DFT results

compound & symmetry & system & functional & remark & result & experiment \\
\hline
Nb3AsP2 & C2 & +2.4% biaxial strain in the (100) plane, other dimensions held & DFT-r2SCAN & - & energy difference ΔE with respect to the unstrained lattice 24.20 meV atom⁻¹; mean biaxial stress (tension positive) 9.285 GPa & - \\
MoN$_2$W & #164 & - & PET-OMat-S (machine-learned potential) & - & V/N 10.1 Å3/atom & - \\
WMo & Cmme & -1.6% biaxial strain in the (001) plane & DFT-r2SCAN & - & V/N 15.5 Å3/atom & - \\
NiSeSn & #198 & (111)-plane biaxial strain: -1% & PET-MAD-S 1.6 (machine-learned potential) & - & energy difference ΔE with respect to the unstrained lattice 2.136 meV atom⁻¹; mean biaxial stress (tension positive) -1.855 GPa & - \\
Mo$_2$SeTe$_7$W$_2$ & #6 & under uniaxial strain of -1% in the [010] direction & HSE06@PBE & - & calculated band gap 1.16 eV & - \\
CoIr$_2$Ru$_3$ & #12 & - & DFT (LDA) & - & calculated band gap 0.00 eV & - \\
CdKSb & #129 & under uniaxial strain of -0.75% in the [110] direction & DFT-PBEsol & - & calculated band gap 0.00 eV & - \\
GeSi$_7$Ti$_4$ & #5 & under uniaxial strain of +2% in the [001] direction & DFT-PBEsol & - & V/N 14.2 Å3/atom & - \\
PtPdTe2Se2 & P3m1 & +3% uniaxial strain along [11-20] & PET-MAD-S 1.6 (machine-learned potential) & - & V/N 23.5 Å3/atom & - \\
GeIrPt$_3$Si$_3$ & #6 & - & PET-OMat-S (machine-learned potential) & - & enthalpy of formation -0.63 eV/atom & - \\
Li2S & Pn-3m & - & r2SCAN+D3(BJ) & - & harmonic mean of the directional hole effective masses 2.590 m0 & - \\
TiMoSi4 & Amm2 & - & DFT-PBE & - & enthalpy of formation -0.33 eV/atom & - \\
Cu$_2$LaO$_4$Sc & #12 & - & SevenNet-0 (machine-learned potential) & without LO-TO splitting & top zone-centre optical mode 670 1/cm & - \\
Ga2O3 & Pbcn & - & DFT-PBE & - & effective mass of electrons 0.19 m0 & Ga2O3 (β, C2/m): electron mass = 0.28 m_e (isotropic average, n-type, optical Hall effect) \\
epsilon-NbN & P63/mmc & started as P63/mmc (form 1) & optB86b-vdW & - & V/N 11.0 Å3/atom & NbN (Fm-3m): volume = 10.52 Å³/atom (diffraction) \\
Mo$_2$NbS$_8$Ta & #44 & (010)-plane biaxial strain: +2%, cell clamped out of plane & rev-vdW-DF2 & - & energy difference ΔE with respect to the unstrained lattice 12.20 meV atom⁻¹; mean biaxial stress (tension positive) 5.080 GPa & - \\
O$_2$SnZn & #99 & - & DFT-PBE & - & calculated band gap 1.49 eV & - \\
Co$_3$NiSi$_8$ & #12 & - & RPBE & - & calculated band gap 0.00 eV & - \\
hcp Re & #194 & under uniaxial strain of +0.8% in the [1$\bar{1}$00] direction & DFT-PBE & - & ⟨ε$_⊥$⟩ -0.231 % & - \\
Co$_6$LiP$_4$ & #187 & (11$\bar{2}$0)-plane biaxial strain: -3% & DFT-PBE & doubtful & energy difference ΔE with respect to the unstrained lattice 24.60 meV atom⁻¹ & - \\
CdO$_3$PbZn & #99 & - & DFT (LDA) & doubtful: it includes the strain energy of another functional's geometry & enthalpy of formation -1.02 eV/atom & - \\
SeTeZr & #156 & - & PBE+D3(BJ) & - & ρ$_{calc}$ 6.229 g/cm^3; average nearest-neighbour interatomic distance 2.750 Å; unit cell dimension a 3.801 Å; lattice constant c 6.345 Å; ⟨d$_{NN}$⟩ (Zr site, 6-fold coordination) 2.789 Å & - \\
Co4Fe2AlGe & P4/nmm & - & PET-OMat-S (machine-learned potential) & - & lowest q = 0 optical phonon frequency ν$_{opt}$ (minus sign if imaginary) 108.8 1/cm & - \\
AgBiO2 & P4mm & on the lattice of AuBiO2 & DFT-PBE & - & average nearest-neighbour interatomic distance 2.285 Å; ⟨d$_{NN}$⟩ (Ag site, 4-fold coordination) 2.343 Å & - \\